Q: What does PBEsol give for β-Ga2O3 [C2/m]?
A: The heat of formation is -1.89 eV atom⁻¹.
In experiments on Ga2O3 (C2/m), the formation enthalpy is -1089 kJ/mol (298 K, Kubaschewski thermochemical tables).

Task: estimate the HSE06 result for cryolite-type Na3LuF6 (on the lattice of Na3ScF6).
Answer: theoretical direct gap Eg,dir 8.842 eV

Q: What does PBEsol give for ordered Mg0.25Zn0.75O [Amm2]?
A: The heat of formation is -1.77 eV atom⁻¹.

Task: estimate the PBE+D3(BJ) result for InB2N3 [Cm].
Answer: density 4.619 g/cm^3, mean nearest-neighbour distance 1.637 Å, lattice parameter a 12.84 Å, unit-cell parameter b 2.631 Å, c-axis length 8.460 Å and β (conventional cell) 116.1 degrees

Task: estimate the GFN1-xTB (tight binding) result for Rh [Fm-3m].
Answer: shear modulus (VRH average) 86.73 GPa, E_VRH 226.3 GPa, second-order elastic constant C11 299.8 GPa, second-order elastic constant C12 140.2 GPa, second-order elastic constant C44 91.67 GPa and Poisson's ratio (Voigt–Reuss–Hill average) 0.305
Measurements on it find a shear modulus of 153 GPa, a Young's modulus of 378.93 GPa (A1), a C11 of 412.6 GPa (single crystal, 300 K), a C12 of 194 GPa (single crystal), a C44 of 184 GPa (fcc, 300 K) and a Poisson's ratio of 0.26 (fcc, 293 K).

Task: estimate the PBEsol+D3 result for Al3P2As [P3m1].
Answer: average electron effective mass 0.32 mₑ

Task: estimate the HSE06@PBE result for GeCN2O [P21].
Answer: theoretical direct gap Eg,dir 5.762 eV

Task: estimate the PBEsol result for YMo4N5 (yttrium molybdenum nitride) [P4/mmm] (-3% uniaxial strain along [001]).
Answer: atomic volume 17.4 Å3/atom